Simulation summary

Formula	Space group	Case	Method	Remark	Result	experimental value
Ba3SrTa2O9	P-3m1	-	LDA	-	me* 0.67 m_e	-
MnFe2Ga	I4/mmm	-	SevenNet-l3i5 (machine-learned potential)	-	average volume per atom 12 Å³/atom	-
Ni4GeSi3	Pm	-	PBE	-	minimum first-shell coordination distance d_min of Ni 2.280 Å; longest Ni–neighbour distance in the first coordination sphere 2.790 Å	-
ZrNbN2	P4/mmm	-	PBE	-	average volume per atom 11 Å³/atom	-
WMoSe4	P-6m2	-	PET-OMat-S+D3(BJ) (machine-learned potential)	-	average volume per atom 20 Å³/atom	-
zinc germanium nitride	R3m	-	PBE+D3(BJ)	-	average volume per atom 12 Å³/atom	ZnGeN2 (Pna21): volume 11.40 Å³/atom (diffraction)
W2MoS4Se2	Cm	-	HSE06@PBE	-	theoretical Eg^dir 2.138 eV	-
HfZr2S6	P-3m1	at 2 GPa	PBE	-	theoretical band-gap energy 0.0 eV	-
SiO2	Cmce	+1% uniaxial strain along [010]	PBE+D3(BJ)	-	theoretical Eg^dir 6.240 eV	unstrained SiO2 (P42/mnm): optical gap 8.75 eV (single crystal, 290 K, optical absorption threshold)
PtNi3	Cmmm	+1.5% shear strain between [010] and [100]	PBE	-	theoretical band-gap energy 0.0 eV	-
gallium antimonide	-	-	PET-OMat-S (machine-learned potential)	-	hardness (Vickers, empirical estimate) 4.581 GPa; longitudinal wave speed cL in a polycrystal 4.033 km s⁻¹; transverse acoustic velocity vT in polycrystalline form 2.393 km s⁻¹; ΘD (elastic) 253.9 K	Knoop hardness 448 kgf/mm² (zincblende, 300 K), longitudinal speed of sound 4.26 km/s (298 K), transverse speed of sound 2.52 km/s, Debye temperature 265 K
MgSn4SeTe4	I4mm	-	PBE	-	formation energy from the elements -0.4 eV/atom	-
gadolinium oxybromide	P4/nmm	-	PBE+D3(BJ)	-	net spin moment 2.3 μB/atom	-
SrCaZr2O6	P4/mmm	-	MACE-MPA-0 (machine-learned potential)	-	C11 319.0 GPa; C12 80.90 GPa; C13 77.76 GPa; C33 322.0 GPa; C44 -5.80 GPa	-
rh-indium oxide	-	-	PBE	-	theoretical band-gap energy 1.0 eV	optical gap 3.7 eV (corundum (α))
ZrHfPb2	Pmma	-	LDA	-	average volume per atom 22 Å³/atom	-
CoNiAl2	P4/mmm	-1.2% biaxial strain in the (110) plane	PBE	-	average volume per atom 12 Å³/atom	-
ScTi6Mo	P-6m2	-	PBEsol	-	D_calc 5.223 g/cm³; average distance from each atom to its closest neighbor 2.848 Å; a-axis lattice constant 5.795 Å; cell parameter along the c axis 4.680 Å; average of the 12 shortest interatomic distances from the Mo site 2.880 Å	-
ZrSi4C5	P3m1	-	PBEsol	-	me* 0.52 m_e	-
AgSrLaTeO6	F-43m	-	SevenNet-0 (machine-learned potential)	-	average volume per atom 15 Å³/atom	-
Pb5CdS4Se2	Amm2	-	MACE-MPA-0 (machine-learned potential)	doubtful: it includes the strain energy of another functional's geometry	formation energy from the elements -0.4 eV/atom	-
NbW	Pm-3m	-	r2SCAN	-	C44 56.53 GPa; polycrystalline Poisson's ratio ν (Hill average) 0.365; longitudinal wave speed cL in a polycrystal 4.988 km s⁻¹; transverse acoustic velocity vT in polycrystalline form 2.299 km s⁻¹; ΘD (elastic) 300.8 K	-
yttrium orthoaluminate	R32	-1.2% uniaxial strain along [1-100]	PBEsol	-	a-axis lattice constant 5.293 Å; cell parameter along the c axis 13.83 Å; D_calc 4.828 g/cm³; average distance from each atom to its closest neighbor 1.997 Å; minimum first-shell coordination distance d_min of Al 1.948 Å; longest Al–neighbour distance in the first coordination sphere 1.999 Å	unstrained YAlO3 (orthorhombic perovskite, Pnma): density 5.35 g/cm³
Sr3InCrO6	R-3c	-	PBE+U	-	net spin moment 0.0 μB/atom	-